compound	symmetry	system	method	remark	result	observed
YAlSe3	Pm	(20-1) surface, ending in Se (out of AlSe2) over Se and Y, from the bulk band edges	r²SCAN+rVV10	-	ionization energy 5.4 eV	-
Zn2TeSe	P3m1	Te on Zn's site, site 1b at 1/3 2/3 0.47	DD-RSH-CAM	-	(-1/-2) charge transition level above the VBM 1.37 eV; (-1/-2) charge transition level below the CBM 0.59 eV	-
CaMg$_2$N$_2$	P$\bar{3}$m1	antisite Ca on the Mg sublattice (CaMg)	r²SCAN with HSE06 band edges	-	number of unpaired electrons (q = +1) 1; number of unpaired electrons (q = 0) 0.00	-
RbCu$_2$VS$_4$	Ama2	-	r²SCAN with HSE06 band edges	only lower bounds	n-type Fermi-level limit below the conduction band edge -0.08 eV	-
tetragonal YOF (100)	-	outermost layer YOF, subsurface YOF, from the bulk band edges	DFT (r2SCAN)	-	E$_{vac}$ − E$_{CBM}$ -0.3 eV	-
Ho$_2$ZnS$_4$ (100)	Pnma	outermost layer Ho, subsurface 2 S	DFT (r2SCAN)	4f levels left out	energy of occupied surface states above the valence band maximum 0.34 eV; mean tensile surface stress (τ$_{11}$ + τ$_{22}$)/2 -2.6 N/m	-
Cu3AsS4	I-42m	(102) surface, ending in Cu3AsS4 over Cu3AsS4	DFT (r2SCAN)	-	mean tensile surface stress (τ$_{11}$ + τ$_{22}$)/2 0.4 N/m	-
α-SrCN$_2$	-	Sr self-interstitial (Sr$_{\mathrm{i}}$)	r²SCAN with HSE06 band edges	further charges may be stable	number of unpaired electrons (q = +2) 0.00; number of unpaired electrons (q = +1) 1; number of unpaired electrons (q = 0) 0.00	-
LaAgOTe	P4/nmm	La-site vanadium, in the growth that favours it most	r²SCAN with HSE06 band edges	further charges may be stable	defect formation energy at the valence band maximum (q = +2) 2.44 eV; defect formation energy at the valence band maximum (q = 0) 1.51 eV; defect formation energy at the valence band maximum (q = -1) 2.42 eV; defect formation energy at the valence band maximum (q = -2) 4.45 eV	-
γ-Ge3N4	Fd-3m	(111) surface, ending in half a plane of Ge over Ge and 4 N	DFT (r2SCAN)	-	electron work function 5.8 eV	-
BeAl2SiN4	I-42m	Li on Be's site	hybrid DFT (HSE06)	further charges may be stable	(0/-1) charge transition level above the VBM 0.93 eV; (0/-1) charge transition level below the CBM 3.76 eV	-
GdRu$_2$SiC	Cmcm	-	DFT (r2SCAN)	-	V/N 15 Å^3/atom	volume = 15.17 Å³/atom (293 K, diffraction)
Ba4Nb2TeO12	R3m	interstitial Te, in the growth that favours it most	r²SCAN with HSE06 band edges	further charges may be stable	defect formation energy at the valence band maximum (q = 0) 7.97 eV	-
V$_{0.75}$Nb$_{2.25}$B$_2$	P4/mbm	random alloy	DFT (r2SCAN)	-	alloy formation energy relative to the end members 55.2 meV per atom; interaction parameter of mixing Ω$_{mix}$ 0.490 eV per shared site; ρ 7.43 g/cc; excess volume relative to Vegard's law 0.9 %	-
Li3SmSb2	P-3m1	Li vacancy, site 1a at 0 0 0, in the growth that favours it most	r²SCAN with HSE06 band edges	-	E$_{form}$ (E$_F$ at midgap) -0.09 eV	-
TiIrGe (100)	Pnma	outermost layer Ti, subsurface Ir	DFT (r2SCAN)	-	perpendicular relaxation of the outermost titanium atoms away from the slab's central plane -0.47 Å	-
C$_8$H$_{12}$Li$_2$N$_2$O$_{13}$ (010)	P2$_1$/m	outermost layer 2 H, subsurface C$_2$HO$_2$, from the bulk band edges	hybrid DFT (HSE06)	-	ionization energy 9.3 eV	-
ScPdGa$_2$ (110)	Cmcm	outermost layer Sc, subsurface Pd	DFT (r2SCAN)	-	electron work function 3.3 eV	-
Tm$_3$B$_5$O$_{12}$	Pmna	Tm-site Mg (MgTm), site 8i at 0.14 -0.0 0.31	hybrid DFT (HSE06)	further charges may be stable; 4f levels left out	(0/-1) charge transition level above the VBM 0.68 eV; (0/-1) charge transition level below the CBM 6.49 eV	-
La3MnAlS7	P63	(10-10) surface plane, half a layer of Mn termination above S	DFT (r2SCAN)	-	surface energy γ 0.8 J m⁻²	-
CaGe$_4$O$_9$	C2	Ge-site Cr (CrGe), site 4c at 0.22 0.29 0.32	r²SCAN with HSE06 band edges	-	ZPL energy for electron capture by the +1 charge state 2.61 eV; reorganization energy for electron capture by the q = +1 defect 1.19 eV; avg. phonon energy (e⁻ capture at q = +1) 85 meV; classical barrier for nonradiative electron capture in the +1 charge state 0.42 eV; free-to-bound emission peak (radiative electron capture, initial q = +1) 1.42 eV; FWHM at 300 K of the luminescence from electron capture by a centre of charge +1 0.78 eV	-
Ag2CuTaTe4	P-42m	(001) surface plane, half a layer of Cu termination above 2 Te, from the bulk band edges	r²SCAN+rVV10	-	E$_{vac}$ − E$_{CBM}$ 3.3 eV	-
CaNi$_2$As$_2$	I4/mmm	neutral As vacancy (VAs), As-rich	DFT (r2SCAN)	-	formation energy of the unrelaxed defect 2.72 eV; ΔM$_{net}$ 0.0 μ_B	-
Li$_8$Ta$_2$O$_9$	P$\bar{1}$	Li self-interstitial (Li$_{\mathrm{i}}$)	r²SCAN with HSE06 band edges	further charges may be stable	(+1/0) charge transition level above the VBM 4.82 eV; (+1/0) charge transition level below the CBM 0.74 eV	-
LiFe$_6$Ge$_4$ (0001)	R$\bar{3}$m	outermost layer LiGe$_2$, subsurface 3 Fe and, on the other side, outermost layer 3 Fe, subsurface Ge	DFT (r2SCAN)	-	surface energy averaged over both terminations 1.36 J m⁻²; half the trace of the mean surface stress tensor (tensile positive) 1.4 N/m	-
La$_3$BO$_3$N$_2$	Pnma	O-site C (CO), site 4c at 0.4 0.25 0.42	r²SCAN with HSE06 band edges	-	number of unpaired electrons (q = +2) 0.00; number of unpaired electrons (q = +1) 1; number of unpaired electrons (q = 0) 0.00; number of unpaired electrons (q = -1) 1; number of unpaired electrons (q = -2) 0.00	-
NbSn$_2$ (001)	Fddd	outermost layer 2 Sn, subsurface Sn	DFT (r2SCAN)	-	electron work function 4.8 eV	-
RhMn$_{0.25}$Al$_{0.75}$	Pm$\bar{3}$m	random alloy	DFT (r2SCAN)	-	alloy formation energy relative to the end members -37.5 meV per atom; interaction parameter of mixing Ω$_{mix}$ -0.400 eV per shared site; ρ 8.48 g/cc; excess volume relative to Vegard's law 0.1 %	-
Zr2PdSb3	P-4m2	(101) surface, ending in Sb over Pd and, on the other side, ending in Sb over Sb and Zr	DFT (r2SCAN)	-	surface energy averaged over both terminations 1.18 J m⁻²; half the trace of the mean surface stress tensor (tensile positive) 1.3 N/m	-
Nb0.25Mo0.75	Im-3m	random alloy	DFT (r2SCAN)	-	alloy formation energy relative to the end members -74.1 meV per atom; interaction parameter of mixing Ω$_{mix}$ -0.395 eV per shared site; ρ 9.78 g/cc; excess volume relative to Vegard's law -0.4 %	-
AgCuHgSiS$_4$	I$\bar{4}$	Hg-site La (LaHg)	hybrid DFT (HSE06)	-	(+1/0) charge transition level above the VBM 1.45 eV; (+1/0) charge transition level below the CBM 0.01 eV	-
Rb$_2$S$_5$ (001)	P2$_1$2$_1$2$_1$	outermost layer Rb, subsurface S, from the bulk band edges	hybrid DFT (HSE06)	-	ionization energy 4.1 eV	-